First-principles data

crystal & symmetry & case & theory & remark & result & experimental value \\
\hline
tetragonal CeCu₂SiGe & I4mm, #107 & -0.8% biaxial strain in the (100) plane & GGA-PBEsol & doubtful & electronic density of states near the Fermi level (within about 0.2 eV) 1.011 states/eV per atom & - \\
wurtzite InN & P63mc & - & CHGNet 0.3.0+D3(BJ) (machine-learned potential) & - & average volume per atom 16 Å^3/atom & volume = 15.39 Å³/atom (diffraction) \\
cubic intermetallic Ca₂NdIn & Fm3̄m, #225 & - & MACE-MPA-0 (machine-learned potential) & - & average volume per atom 31 Å^3/atom & - \\
hexagonal H₄NF & P6₃mc, #186 & -1% biaxial strain in the (0001) plane & GGA-PBEsol & - & electron band mass 0.54 m_0 & - \\